Computed values

With GGA-PBEsol, we obtain for GaNbC2 (#186) a volume of 13.3 Å³ per atom. With LDA, we obtain for SnMgTe2 (#166) (at 3 GPa) a volume of 27.0 Å³ per atom. Calculations on LiI (lithium iodide) (#225) (at 2 GPa) with r²SCAN+D3(BJ) yield a volume of 24.6 Å³ per atom. When LiI (Fm-3m) at ambient pressure is measured, the volume is 27.00 Å³/atom (diffraction). Calculations on In3Al4NAs6 (R3m) with PET-OMAD-S+D3(BJ) (machine-learned potential) yield a volume of 22.5 Å³ per atom. With PBE+D3(BJ), we obtain for TaNb3S8 (P2/m) (+1% biaxial strain in the (001) plane) a volume of 19.2 Å³ per atom. With PBE+U, we obtain for Li5Sn2Mn5O12 (C2) a volume of 10.6 Å³ per atom. With GGA-PBE, we obtain for KLaO2 (R-3m) a volume of 19.0 Å³ per atom. As measured, it has a volume of 18.49 Å³/atom (diffraction). With r²SCAN, we obtain for In5AlSb2As4 (#25) a volume of 29.6 Å³ per atom. With r²SCAN, we obtain for CdSnMgO3 (Pmm2) a volume of 17.3 Å³ per atom. Calculations on cubic SrNbO3 with GGA-PBE yield a volume of 13.4 Å³ per atom. When SrNbO3 (Pnma) is measured, the volume is 13.07 Å³/atom (diffraction). Calculations on Se (Pm-3m) with CHGNet 0.3.0 (machine-learned potential) yield a volume of 21.8 Å³ per atom. Experiment gives Se (P21/c) a volume of 29.25 Å³/atom (150 K, diffraction). Calculations on ZrTi3O8 (C222) (+0.8% biaxial strain in the (010) plane) with GFN1-xTB (tight binding) yield a volume of 10.9 Å³ per atom. With r²SCAN, we obtain for Hf4CN3 (#12) (started as C2/m (form 2)) a volume of 11.7 Å³ per atom. With LDA, we obtain for BiRuO3 (#161) (+1.6% biaxial strain in the (0001) plane) a volume of 11.8 Å³ per atom. With r²SCAN, we obtain for In2O (Pn-3m) a volume of 21.1 Å³ per atom. Calculations on Ga2In2AsSb3 (#6) (-2% biaxial strain in the (100) plane) with r²SCAN yield a volume of 29.5 Å³ per atom.